Calculated properties

tau-Ni23B6 | optB88-vdW//rev-vdW-DF2 (remark: only collinear orders in a small cell were searched) | net magnetic moment per f.u.: 1.47 Bohr magnetons | maximum local moment m_max: 0.32 Bohr magnetons
monoclinic Sc5Cl8 (space group C2/m) | rev-vdW-DF2 (remark: has imaginary modes; open d shells are described poorly without a U; only collinear orders in a small cell were searched) | net magnetic moment per f.u.: 0.37 Bohr magnetons | maximum local moment m_max: 0.26 Bohr magnetons
WOI3 (space group Pnnm) | rev-vdW-DF2 (remark: open d shells are described poorly without a U; only collinear orders in a small cell were searched) | net magnetic moment per f.u.: 0.00 Bohr magnetons | maximum local moment m_max: 0.67 Bohr magnetons
rutile VO2 (space group P4_2/mnm) | rev-vdW-DF2 (remark: has imaginary modes; open d shells are described poorly without a U; only collinear orders in a small cell were searched) | net magnetic moment per f.u.: 1 Bohr magnetons | maximum local moment m_max: 1.00 Bohr magnetons
tolbachite (CuCl2) (space group C2/m) | optB88-vdW//rev-vdW-DF2 (remark: open d shells are described poorly without a U; only collinear orders in a small cell were searched) | net magnetic moment per f.u.: 0.99 Bohr magnetons | maximum local moment m_max: 0.51 Bohr magnetons; vs expt.: ordered moment 0.5 μB (monoclinic layered, for Cu, 2 K, neutron powder diffraction)
C15 HfZn2 (space group Fd-3m) | rev-vdW-DF2 (remark: only collinear orders in a small cell were searched) | net magnetic moment per f.u.: 0.62 Bohr magnetons | maximum local moment m_max: 0.50 Bohr magnetons
C14 TiZn2 | optB88-vdW//rev-vdW-DF2 (remark: only collinear orders in a small cell were searched) | net magnetic moment per f.u.: 1.17 Bohr magnetons | maximum local moment m_max: 1.04 Bohr magnetons
Co2Si (space group Pnma) | RPBE//rev-vdW-DF2 (remark: a lower electronic state may exist; only collinear orders in a small cell were searched) | net magnetic moment per f.u.: 0.64 Bohr magnetons | maximum local moment m_max: 0.44 Bohr magnetons
CoI2 (space group C2/m) | r2SCAN+rVV10//rev-vdW-DF2 (remark: open d shells are described poorly without a U; only collinear orders in a small cell were searched) | net magnetic moment per f.u.: 0.00 Bohr magnetons | maximum local moment m_max: 2.39 Bohr magnetons
monoclinic VF4 (space group P2_1/c) | rev-vdW-DF2 (remark: has imaginary modes; open d shells are described poorly without a U; only collinear orders in a small cell were searched) | net magnetic moment per f.u.: 0.00 Bohr magnetons | maximum local moment m_max: 0.89 Bohr magnetons
orthorhombic Co2P | rev-vdW-DF2 (remark: a lower electronic state may exist; only collinear orders in a small cell were searched) | net magnetic moment per f.u.: 0.22 Bohr magnetons | maximum local moment m_max: 0.13 Bohr magnetons
CdCl2-type NiCl2 | rev-vdW-DF2 (remark: open d shells are described poorly without a U; only collinear orders in a small cell were searched) | net magnetic moment per f.u.: 0.00 Bohr magnetons | maximum local moment m_max: 1.45 Bohr magnetons; vs expt.: ordered moment 2.11 μB (for Ni)